CoNiGe2Si2 (space group R-3m) was studied in HSE06, where its ΔE_f equals -0.22 eV per atom. BaZn₂InSn (space group I4̄m2, No. 119) was studied in HSE06 (remark: without LO-TO splitting), where its maximum zone-center phonon frequency (no LO-TO splitting) equals 189 1/cm. InGaAsBi (space group P3m1) was studied in HSE06, where its atomic volume equals 30.2 Å^3/atom. Tl₂SBr₆ (space group Fm3̄m, No. 225) was studied in HSE06, where its calculated band gap E_g equals 2.23 eV. CdBe₃S₃Se (space group Pmm2, No. 25) (+3% uniaxial strain parallel to [100]) was studied in LDA, where its strain-induced change in total energy equals 5.434 meV atom⁻¹ and its uniaxial stress σ (positive in tension) equals 3.427 GPa. ordered NaBr₀.₅Cl₀.₅ (space group Cmmm, No. 65) was studied in r2SCAN, where its wavenumber of the lowest-lying optical phonon at the Brillouin zone centre (negative if imaginary) equals 16.13 1/cm, its mean clamped-ion dielectric constant equals 2.093 and its direction-averaged n(0) equals 1.447. Within r²SCAN+SOC, Pb4SSe2Te (space group R3m) (at 3 GPa) (remark: doubtful: the gap is so narrow that the bands may be crossed or inverted) is found to have a calculated smallest direct gap of 0.021 eV. Au3VTe4 (space group P-43m) was studied in rev-vdW-DF2 (remark: doubtful), where its average electron effective mass equals 1.41 m_e. AlB2N3 (space group P3m1) was studied in HSE06, where its calculated band gap E_g equals 4.48 eV. ZnTe (space group R3m) was studied in HSE06, where its calculated smallest direct gap equals 2.253 eV. In the lab, ZnTe (F-43m) shows a band gap of 2.26 eV. Within r²SCAN+SOC, IrNiCu (space group I4mm, No. 107) is found to have a DOS near E_F (about ±0.2 eV) of 1.246 states/eV per atom and an average Fermi velocity of 2.509 10⁵ m/s. Sr₂ZnO₃ (space group Pnma, No. 62) was studied in PBEsol, where its wavenumber of the lowest-lying optical phonon at the Brillouin zone centre (negative if imaginary) equals 55.59 1/cm. Within HSE06, MgZn₅O₆ (space group P3̄m1, No. 164) (under an applied pressure of 12 GPa) is found to have a calculated band gap E_g of 3.46 eV. MgSc₂O₄ (space group Cmce, No. 64) was studied in r2SCAN (remark: doubtful), where its harmonic mean of the directional hole effective masses equals 2.205 m_e. Within MACE-MPA-0+D3(BJ) (machine-learned potential), LaPtI (space group P3̄m1, No. 164) ((0001) in-plane biaxial strain of +2.25%) is found to have an atomic volume of 32.7 Å^3/atom. SrPbSO₆ (space group P312, No. 149) was studied in LDA, where its static dielectric constant equals 14.8. Within HSE06, NbPt (space group P4/mmm, No. 123) (remark: doubtful: it includes the strain energy of another functional's geometry) is found to have a ΔE_f of -0.77 eV per atom. Hg₂Mg₄SeTe₅ (space group P3m1, No. 156) (+0.8% uniaxial strain parallel to [112̄0]) was studied in PET-OMat-S (machine-learned potential), where its atomic volume equals 34.3 Å^3/atom. HfIr₂In (space group Fm3̄m, No. 225) was studied in TM, where its ΔE_f equals -0.60 eV per atom. Zr5TaSi4 (space group P4/m) was studied in HISS, where its atomic volume equals 18.0 Å^3/atom. Within SevenNet-0 (machine-learned potential), CoNiCd₂ (space group P4/mmm, No. 123) (remark: doubtful: it relaxed to a cell whose proportions differ from the given one's by over 8%) is found to have a ΔE_f of 0.25 eV per atom. Rb2CdGeSe4 (space group I-42m) was studied in MGGAC, where its harmonic mean of the directional hole effective masses equals 0.848 m_e. Tl₂SnPbSe₃ (space group Cm, No. 8) (in the Tl₂SnPbS₃ lattice) was studied in HSE06 (remark: doubtful), where its calculated smallest direct gap equals 0.912 eV. Within mBEEF, Ta5W4 (space group P-3m1) is found to have a DOS near E_F (about ±0.2 eV) of 0.735 states/eV per atom. Cs₂CaZn₂Se₃S (space group Cm, No. 8) was studied in r²SCAN+rVV10, where its average electron effective mass equals 0.29 m_e. Within r2SCAN, ScZn₂SbS₃O₃ (space group P1, No. 1) is found to have an atomic volume of 15.6 Å^3/atom. LiVS₃ (space group Cm, No. 8) was studied in optB88-vdW, where its wavenumber of the lowest-lying optical phonon at the Brillouin zone centre (negative if imaginary) equals 106.5 1/cm. Within rVV10, SiH₃Br (bromosilane) (space group Cmc2₁, No. 36) is found to have an atomic volume of 16.8 Å^3/atom. ordered Hf₀.₅Ti₀.₅Se₂ (space group P2/m, No. 10) ((100) in-plane biaxial strain of -1%) was studied in TM, where its DOS near E_F (about ±0.2 eV) equals 0.160 states/eV per atom. NaSrAs (space group F4̄3m, No. 216) (in the NaSrP lattice) was studied in HSE06, where its calculated band gap E_g equals 2.21 eV. HfH₂SeS (space group C2/m, No. 12) was studied in SevenNet-0+D3(BJ) (machine-learned potential), where its θ_D from the mean sound velocity equals 246.8 K. Within HSE06, Li₃In (space group Fm3̄m, No. 225) (under an applied pressure of 3 GPa) is found to have a DOS near E_F (about ±0.2 eV) of 0.323 states/eV per atom and an average Fermi velocity of 10.16 10⁵ m/s.